Simulation summary

DFT-r2SCAN gives Ag2 Li1 Se2 [P-3m1, trigonal] an enthalpy of formation of -0.42 eV per atom. DFT-PBE gives B4 Sc1 [P4/mbm, tetragonal] an enthalpy of formation of -0.47 eV per atom. DFT-r2SCAN gives Pt3 W1 Zn1 [Imm2, orthorhombic] (spin-restricted) an enthalpy of formation of -0.36 eV per atom. r2SCAN+rVV10 gives ordered CuCr2Te1.5Se1.5 [P31m, trigonal] an enthalpy of formation of -0.40 eV per atom. DFT-r2SCAN predicts that C3 Ga1 Ta4 [P6_3/mmc, hexagonal] has an enthalpy of formation of -0.66 eV per atom. r2SCAN+U+rVV10 predicts that FeGa2O4 [I41/amd] has an enthalpy of formation of -2.00 eV per atom. DFT-PBE predicts that CsNiI3 [P63/mmc] has an enthalpy of formation of -0.69 eV per atom. r2SCAN+U+rVV10 predicts that KLiMn2O4 [C2/m] has an enthalpy of formation of -2.04 eV per atom. r2SCAN+D4 gives (C4H4N2)(I2) [P-1, triclinic] an enthalpy of formation of 0.09 eV per atom. DFT-r2SCAN gives Ag7 Li9 Ti2 [P4mm, tetragonal] an enthalpy of formation of -0.11 eV per atom. DFT-r2SCAN predicts that Mo2 O12 Y5 [C2/m, monoclinic] has an enthalpy of formation of -3.35 eV per atom. r2SCAN+rVV10 gives defect chalcopyrite mercury thiogallate [I-4, tetragonal] an enthalpy of formation of -0.68 eV per atom. r2SCAN+rVV10 gives Pb2HgF6 [P-62m] an enthalpy of formation of -2.28 eV per atom. DFT-r2SCAN gives RuGe4P4 [P1] an enthalpy of formation of -0.26 eV per atom. DFT-r2SCAN gives Ca1 Ni1 Si1 [Imm2, orthorhombic] an enthalpy of formation of -0.47 eV per atom. DFT-r2SCAN predicts that Ga1 O2 Rb1 [C2/c, monoclinic] has an enthalpy of formation of -1.87 eV per atom. DFT-r2SCAN predicts that Co3 Ge1 Si2 [Pmc2_1, orthorhombic] has an enthalpy of formation of -0.31 eV per atom. DFT-r2SCAN predicts that Lu1 P1 S1 [P4/nmm, tetragonal] has an enthalpy of formation of -1.67 eV per atom. DFT-r2SCAN predicts that Mn3 Rb2 S4 [Fmmm, orthorhombic] has an enthalpy of formation of -1.01 eV per atom. DFT-r2SCAN predicts that TiSi2 [I4/mmm] has an enthalpy of formation of -0.36 eV per atom. When TiSi2 (Fddd) is measured, the formation enthalpy is -0.59 eV per atom (give or take 0.029, by high-temperature calorimetry). DFT-r2SCAN predicts that Ag2 Ca2 In1 [P4/mbm, tetragonal] has an enthalpy of formation of -0.38 eV per atom. r2SCAN+rVV10 predicts that SeO2 [Cmce] has an enthalpy of formation of -0.72 eV per atom. As measured, SeO2 (P42/mbc) has a formation enthalpy of -236.1 kJ/mol, or -0.8157 eV/atom (298 K). DFT-PBE predicts that Ba1 Li2 Te2 [P-3m1, trigonal] has an enthalpy of formation of -1.34 eV per atom. DFT-r2SCAN predicts that Eu1 O5 Sc3 [Cmcm, orthorhombic] has an enthalpy of formation of -3.52 eV per atom.